First-principles data

GaPO4 (gallium orthophosphate) in No. 82 was studied in r²SCAN, where its high-frequency relative permittivity equals 2.41. Measurements on GaPO4 (P3121) find an electronic permittivity of 2.57 (optical).
ordered Mg0.5Hg0.5Br2 in No. 166 was studied in optB86b-vdW, where its calculated band-gap energy equals 2.03 eV.
Rb2GeSe3 in No. 12 was studied in HSE06, where its calculated band-gap energy equals 2.48 eV.
KIO3 (potassium iodate) in No. 146 was studied in r²SCAN, where its high-frequency relative permittivity equals 3.27, its frequency of the lowest Γ-point optical mode equals -15 cm⁻¹ and its highest zone-centre phonon wavenumber with the longitudinal-optical (LO) correction equals 814 cm⁻¹.
Within r²SCAN+rVV10, La2SnSe4 in I212121 (remark: without LO-TO splitting) is found to have a highest Γ-point phonon frequency of 174 cm⁻¹.
Within r²SCAN, at 300 K with vibrations, anti-K2NiF4-type K4OBr2 is found to have an equilibrium volume at room temperature (r2SCAN + phonons) of 32.36 Å³/atom. In the lab, it shows a volume of 31.25 Å³/atom (diffraction).
Within r²SCAN, Sn2BiTe2 in No. 166 is found to have an enthalpy of formation of -0.02 eV atom⁻¹.
NbCsB2O6 in No. 31 was studied in r²SCAN (remark: without LO-TO splitting), where its highest Γ-point phonon frequency equals 1519 cm⁻¹.
Within r²SCAN, AgLi6Si2 in No. 164 is found to have a magnetization M of 0.00 μB/atom.
half-Heusler AuLiSb was studied in GGA-PBEsol, where its magnetization M equals 0.00 μB/atom.
Within GGA-PBE, PtMgSi in No. 62 is found to have a volume per atom of 16.3 Å³/atom.
ReWB in No. 46 was studied in isotropic Eliashberg theory in PBEsol, where its superconducting transition temperature from isotropic Eliashberg theory equals 5.8 K.
Within r²SCAN, CuNiSb2 in No. 164 is found to have a magnetization M of 0.00 μB/atom.
SnRbCsO2 in No. 11 was studied in r²SCAN+rVV10, where its volume per atom equals 25.8 Å³/atom.
Within G0W0 with spin-orbit coupling, CdMoTeO6 in P-421m is found to have a calculated band-gap energy of 4.96 eV. In experiments on CdMoTeO6 (P-421m), the band gap is 3.59 eV (tetragonal).
Within r²SCAN, InSc2Li in No. 225 is found to have an enthalpy of formation of -0.31 eV atom⁻¹.
Within rev-vdW-DF2, HgO (mercury oxide) in No. 186 is found to have a magnetization M of 0.00 μB/atom.
ZrS3 (zirconium trisulfide) in No. 11 was studied in r²SCAN, where its theoretical density equals 3.59 g/cm^3, its energy above the convex hull of competing phases equals -74 meV/atom and its cohesive energy Ec equals 5.06 eV atom⁻¹. As measured, ZrS3 (P21/m) has a density of 3.66 g/cm³ (monoclinic, 298 K).
PbZnNaK in No. 11 was studied in r²SCAN+rVV10, where its enthalpy of formation equals -0.17 eV atom⁻¹.
ordered CrSeBr0.5Cl0.5 in No. 25 was studied in r²SCAN+rVV10, where its conduction-band effective mass equals 0.61 m_0.
AlInSiO4 in No. 62 was studied in r²SCAN+rVV10, where its magnetization M equals 0.00 μB/atom.
Within GW (G0W0@r²SCAN), TaK3O4 in No. 31 is found to have a calculated band-gap energy of 6.29 eV.
CaOHF in No. 198 was studied in r²SCAN, where its enthalpy of formation equals -2.82 eV atom⁻¹.
Cs2N3Cl in No. 139 was studied in r²SCAN, where its calculated band-gap energy equals 4.68 eV.
Within optB86b-vdW, In2Al2BiAs3 in P3m1 is found to have a magnetization M of 0.00 μB/atom.
Li3Ba in P-3m1 was studied in r²SCAN, where its enthalpy of formation equals 0.03 eV atom⁻¹.
Within r²SCAN, Si2(CN2)N2 in Aea2 is found to have a mh* along the heaviest direction of 6.54 m_0, a separation ΔE between the top valence band and the next lower band at the hole band edge of 0.31 eV, a smallest vertical energy difference between the electron band and the next band near the CB edge of 0.19 eV and a minimum VB1–VB2 splitting over states near the VBM of 0.00 eV.
Within phonons alone in r²SCAN, at 300 K, CrB-type vanadium monoboride is found to have a r2SCAN electron mean free path at room temperature of 14.7 nm.
Zr4B2SbTe in P-6m2 was studied in r²SCAN+rVV10, where its enthalpy of formation equals -0.87 eV atom⁻¹.
Hg2CuMg3Sr3 in No. 189 was studied in r²SCAN (remark: metallic, and in good metals electrons carry most of the heat), where its mean sound velocity (Debye average) equals 1.50 km s⁻¹, its max. P-wave velocity VP over all directions equals 3.24 km s⁻¹, its minimum sound velocity over all directions equals 0.99 km s⁻¹, its characteristic acoustic impedance of the polycrystalline material equals 15.7 MRayl and its minimum lattice thermal conductivity at room temperature (Cahill model) equals 0.33 W m⁻¹ K⁻¹.
Within r²SCAN, YAuO2 in P63/mmc is found to have a magnetization M of 0.00 μB/atom.
PbSi2O6 in No. 5 was studied in r²SCAN, averaged at 300 K, where its average hole effective mass equals 3.91 m_0.